Calculated properties

Compound; Symmetry; System; Theory; Remark; Result; expt.
UPSe; #129; +1.6% uniaxial deformation along [001]; DFT-HSE06; -; calculated band gap 0.00 eV; -
HfZrSnTe6; #156; -; r²SCAN+rVV10; -; "lattice constant a 4.028 Å; lattice constant c 20.34 Å; density 6.704 g/cm³; mean distance to the nearest neighbour 2.913 Å; shortest distance from Zr to its first shell of neighbours 2.915 Å; longest distance from Zr to its first shell of neighbours 2.916 Å"; -
Ag2CaGe; #225; -; vdW-DF-C09; -; volume 19.4 Å³/atom; -
NaMoGa2F6; #225; -; DFT-r2SCAN; -; largest spin moment on one atom 2.551 μB; -
W3Si5C8; #156; -; DFT-r2SCAN; -; volume 11.3 Å³/atom; -
GeCO4; #82; -; optB86b-vdW; -; formation energy -1.42 eV/atom; -
WSBr4; #2; -; MS0; -; "onset of strong absorption (10 per μm) 1.690 eV; reflectance at 589 nm 27.74 %; refractive index at 589 nm 2.714; extinction coefficient at 589 nm 1.109; refractive index at 193 nm 1.910; extinction coefficient at 193 nm 0.792"; -
Ti3TaMg2C2; #156; -; HISS+SOC; -; density of states within about 0.2 eV of the Fermi level 0.462 states/eV per atom; -
Zr4TiCrN6; C2/m; -; DFT-PBEsol; -; "density of states within about 0.4 eV of the Fermi level 0.413 states/eV per atom; spin polarisation near the Fermi level 5.28 %; largest spin moment on one atom 0.644 μB"; -
YSn2; #191; -; BLYP; -; volume 29.2 Å³/atom; -
ordered Sn0.5Ge0.5Se2; #12; -; r²SCAN+rVV10; -; "density 5.583 g/cm³; lattice constant b 3.714 Å; lattice constant c 6.451 Å; β of the conventional cell 100.1 °; mean distance from the Ge site to its 6 nearest neighbours 2.587 Å"; -
CrB-type ScSi; #63; +3% biaxial strain in (100), no Poisson relaxation; DFT-r2SCAN; -; "density of states within about 0.2 eV of the Fermi level 0.530 states/eV per atom; mean Fermi velocity 4.335 10⁵ m/s; energy relative to the unstrained cell 24.91 meV/atom; mean in-plane stress, positive in tension 6.871 GPa"; -
MgAg2ZrSe4; I-4; +2.4% biaxial strain in the (001) plane; M06-SX; -; calculated band gap 2.89 eV; -
MnRu3Co; I4mm; -; DFT-r2SCAN; "not the ground state; doubtful"; volume 13.2 Å³/atom; -
L1₁-ordered PtCu; -; -1% uniaxial deformation along [11-20]; DFT-r2SCAN; -; volume 13.6 Å³/atom; -
CoCl2; #225; -; M08-SO; not the ground state; calculated band gap 6.72 eV; CoCl2 (R-3m): optical gap = 3.35 eV (single crystal, charge-transfer absorption edge)
Bi2TeO6; #64; at a pressure of 6 GPa; DFT (LDA); -; calculated smallest direct gap 1.618 eV; -
Cu4HgSn; #12; -; PET-MAD-S 1.6 (machine-learned potential); -; lowest optical phonon at the zone centre (negative if imaginary) 58.58 cm⁻¹; -
stannite Cu2MnGeSe4; -; -; DFT-PBEsol; -; net magnetic moment 0.59 μB/atom; -
CaCdCu4O6; #25; -; DFT-PBEsol; -; "reflectance at 589 nm 25.52 %; refractive index at 589 nm 1.897; extinction coefficient at 589 nm 1.340; refractive index at 193 nm 1.755; extinction coefficient at 193 nm 1.081"; -
CaTe; #221; at a pressure of 0.5 GPa; MS-B86bl; -; calculated smallest direct gap 0.180 eV; -
TaCoSn; #189; -; PET-OMat-S (machine-learned potential); -; "shear modulus (Hill average) 32.92 GPa; Young's modulus (Hill average) 92.78 GPa; elastic constant C11 203.2 GPa; elastic constant C12 185.0 GPa; elastic constant C13 142.7 GPa; elastic constant C33 196.5 GPa"; -
Ta7Pt6; #166; -; HSE12s; -; calculated band gap 0.00 eV; -
RbCeS2; #166; under +2.25% shear between [11-20] and [0001]; DFT-HSE06; -; largest spin moment on one atom 0.983 μB; -